First-principles data

- orthorhombic Li2PbMoSe4 (Pmm2), P = 2 GPa: PBEsol unit cell dimension a 3.819 Å, b-axis lattice constant 5.161 Å, unit cell dimension c 8.418 Å, density 6.335 g/cm^3, average nearest-neighbor distance 2.587 Å, Mo-site bond length averaged over the 6 nearest neighbours 2.566 Å
- tetragonal PbTi2SnO6 (P4/mmm): LDA heat of formation -2.63 eV per atom
- HfO2 (C2/m), +1.6% biaxial strain in the (100) plane: vdW-DF2 reciprocal of the direction-averaged inverse hole effective mass 3.972 mₑ, elastic strain energy 5.850 meV per atom, mean biaxial stress (tension positive) 3.776 GPa
- rhombohedral Hg2AsBr (R3m): LDA DOS near E_F (about ±0.2 eV) 0.152 states/eV per atom, shear modulus (VRH average) 5.09 GPa, Hill Young's modulus E_H 14.59 GPa, stiffness matrix element C11 65.01 GPa, stiffness matrix element C12 50.03 GPa, stiffness matrix element C13 17.64 GPa
- tetragonal LaTaO4 (P-4m2): r2SCAN calculated energy band gap 2.41 eV
- tetragonal ordered Sr0.5Ca0.5HfO3 (P4/mmm): HSE06 calculated E_g (direct) 5.661 eV
- hexagonal ordered W0.5Mo0.5Se2 (P-6m2), (0001) in-plane biaxial strain of +2.4%: GW (G0W0 from PBE) calculated energy band gap 1.11 eV [measured: W0.5Mo0.5Se2 (monolayer, P63/mmc): optical gap = 1.57 eV (monolayer, 300 K, photoluminescence)]
- C (Fd-3m): rev-vdW-DF2 total-energy difference E − E_R-3m 40.82 meV per atom
- orthorhombic AlB2N3 (Imm2), applied [010]–[001] shear of +1.5%: mBJ m_e* 0.43 mₑ
- tetragonal PbZrO3 (P4mm), (001) in-plane biaxial strain of -0.75%: LDA calculated energy band gap 2.14 eV
- NiCr2O4 (Fd-3m): HSE06 largest atomic spin magnetic moment 2.435 μ_B [measured: NiCr2O4 (Fddd): ordered moment = 1.83 μB (for Ni, 2 K, neutron powder diffraction)]
- 4H-ZnS (P63mc), started as P63mc: Stillinger-Weber (force field) bulk elastic modulus 80 GPa [measured: ZnS (cubic, F-43m): bulk modulus = 77.1 GPa]